Calculated properties

ordered Sr0.5Ca0.5ZrO3 (space group Imm2), at 20 GPa | PBE0@PBE | calculated VBM–CBM gap 6.5 eV
InAl2P3 (space group P3m1), lattice fixed to that of InAl2As3 | GW (G0W0 from LDA) | calculated VBM–CBM gap 1.9 eV
3R-CuInO2 | PBE+D4 (remark: doubtful: the gap is so narrow that the bands may be crossed or inverted) | calculated VBM–CBM gap 0.1 eV
ordered Cd0.25Zn0.75O (space group P3m1) | HSE06@PBE | calculated VBM–CBM gap 1.7 eV; vs experimental value: Cd0.25Zn0.75O (alloy, P63mc): band gap 2.46 eV (film, near-band-edge luminescence)
ordered Mg0.5Zn0.5O (space group P3m1), (10-10) plane strained biaxially by -3% | PBE0@PBE | calculated VBM–CBM gap 5.1 eV; vs experimental value: Mg0.5Zn0.5O (alloy): band gap 4.5 eV (film, metastable solid solution)
TiSi (space group Cmmm), sheared by +1.12% between the [010] and [001] axes | PBEsol | calculated VBM–CBM gap 0.0 eV; vs experimental value: unstrained TiSi (Pnma): band gap 0 eV (metallic, no gap)
Ni2GaSb (space group Pmn21), +1.2% uniaxial strain along [001] | PBEsol | calculated VBM–CBM gap 0.0 eV
CaSeS (space group Cc) | PBE0@PBE | calculated VBM–CBM gap 2.3 eV
MoRu2Al (space group Fm-3m), at 6 GPa | PBEsol | calculated VBM–CBM gap 0.0 eV
HfZrNbN3 (space group P-3m1), P-3m1 site ordering, fraction of unlike pairs = 0% | optB86b-vdW | calculated VBM–CBM gap 0.0 eV
ordered ScGa0.5Al0.5S3 (space group R3), uniaxial [0001] strain of -2% | B3LYP | calculated VBM–CBM gap 2.8 eV
MgSnSiO5 (space group Amm2), uniaxial [001] strain of +1.6% | r2SCAN+SOC | calculated VBM–CBM gap 2.9 eV
ordered Sn0.5Si0.5O2 (space group P2), +2% equibiaxial strain in (001), other strain components zero | HSE03 | calculated VBM–CBM gap 4.3 eV
LiNbO3-type MnTiO3, at 2.5 GPa | PBEsol | calculated VBM–CBM gap 0.5 eV
ordered GaSe0.5S0.5 (space group P3m1), P3m1 site ordering, fraction of unlike pairs = 17% | PBE+D3 | calculated VBM–CBM gap 1.0 eV
BaS2 (space group C2/c) | r2SCAN+D4 | calculated VBM–CBM gap 1.9 eV; vs experimental value: BaS2 (C2/c): band gap 2.7 eV (film, 295 K, optical transmission)
ordered YIn0.5Ga0.5O3 (space group P-6m2), (0001) plane strained biaxially by -1% | PBE0@PBE | calculated VBM–CBM gap 4.6 eV
ordered GeSe0.25S0.75 (space group Pm) | PBE0 | calculated VBM–CBM gap 1.4 eV
MgInGe (space group F-43m) | r2SCAN | calculated VBM–CBM gap 0.0 eV
CoPt2NiGe4 (space group Pm) | WC | calculated VBM–CBM gap 0.0 eV
ordered In0.5Sc0.5N (space group P3m1), lattice fixed to that of InAlN2 | HSE03 | calculated VBM–CBM gap 2.8 eV
ordered TiS0.5SeTe0.5, two-dimensional structure | optB86b-vdW | calculated VBM–CBM gap 0.0 eV
Re2SSe3 (space group P-3m1) | PBE | calculated VBM–CBM gap 0.0 eV
tetragonal perovskite PbTiO3 | GW (G0W0 from LDA) | calculated VBM–CBM gap 3.5 eV